Computed values

r²SCAN run on Mg6CrO7 (C2/m) finished: magnetic moment = 0.00 μB per atom
r²SCAN run on Mn22PdB6 (Fm-3m) finished: largest atomic moment = 3.55 μB, magnetisation = 0.00 T, size of the spin polarisation at Fermi level = 0.00 %
r2SCAN+U run on lambda-manganese dioxide finished: volume = 10.9 Å³ per atom; vs measured: MnO2 (P42/mnm): volume 9.24 Å³/atom (diffraction)
r²SCAN run on NiMnSc₆ (P4̄) finished: volume = 21.4 Å³ per atom
r²SCAN run on Hf₃SiO₈ (I4̄2m) finished: density = 9.07 g/cm³, energy above competing phases = 58 meV/atom, cohesive energy = 7.44 eV/atom
r²SCAN run on Zn₃GeO₅ (P2₁), spin polarisation off finished: formation energy = -1.68 eV per atom
an optimally tuned hybrid with spin-orbit coupling run on Ruddlesden-Popper Zr₂Ba₃S₇ (P4₂/mnm) finished: calculated band gap = 1.92 eV; vs measured: band gap 1.28 eV (single crystal, 295 K, photoluminescence peak)
HSE run on PdAg₃YO₄ (Pnma) finished: volume = 15.0 Å³ per atom
r2SCAN+U run on CdCuO₂ (C2/m) finished: largest atomic moment = 0.65 μB, magnetisation = 0.00 T, lead of parallel spins over the best other order = -16 meV per magnetic atom
r²SCAN run on Os₂CaO₆ (Pnma) finished: volume = 11.8 Å³ per atom
r2SCAN+rVV10 run on Ga₂FeTe₄ (I4̄) finished: magnetic moment = 0.00 μB per atom
r²SCAN run on Mo₂Nb₃C (P2₁/m) finished: density = 8.85 g/cm³, energy above competing phases = 59 meV/atom, cohesive energy = 6.65 eV/atom, states at Fermi level = 0.54 per eV per atom
r²SCAN run on RuCa₂SbO₇ (Imma), (121) facet (remark: may be polar) finished: surface energy = 1.39 J/m²
r2SCAN+U+rVV10 run on WV₂O₇ (P2₁) finished: density = 6.23 g/cm³, states at Fermi level = 0.02 per eV per atom; vs measured: WV2O7 (monoclinic, C2): density 5.41 g/cm³ (directly measured, not X-ray)
r²SCAN run on W₇Ge₃ (P4/nmm) finished: formation energy = 0.07 eV per atom
HSE run on ScBP2 (I-42d) finished: calculated band gap = 0.00 eV
r2SCAN+rVV10 run on Ni₃Ti₂As₄ (P3̄m1) finished: volume = 15.1 Å³ per atom
r²SCAN run on AlFe₈TaHf₂ (P4̄m2), (001) facet finished: surface energy = 2.43 J/m²
r²SCAN run on W₂TaZr₂C₃ (I4/mmm) finished: density = 11.85 g/cm³, energy above competing phases = 45 meV/atom, cohesive energy = 7.92 eV/atom, states at Fermi level = 0.32 per eV per atom
r2SCAN+DMFT at 600 K with a fixed double counting, paramagnetic run on Mn₄NbHf (P6₃mc), double counting: fixed, bands: r2scan, kelvin: 600 finished: paramagnet's gap by DMFT = 0.0 eV, paramagnet's largest lasting local moment along one axis by DMFT = 1.04 μB, largest instantaneous local moment along one axis by DMFT = 2.32 μB
r2SCAN+rVV10 run on TaCrScO₇ (P2₁) finished: calculated band gap = 2.21 eV
r2SCAN+rVV10 run on ordered Cr₂Se₁.₅S₁.₅ (Cmc2₁) finished: magnetic moment = 0.00 μB per atom
derived from DFT (r2SCAN) run on ordered Ga₀.₅Al₁.₅O₃ (P1̄) finished: band gap of the r2SCAN run from which G0W0 starts = 4.67 eV
r²SCAN run on Ge2TeO6 (P-31m) finished: bulk modulus = 203 GPa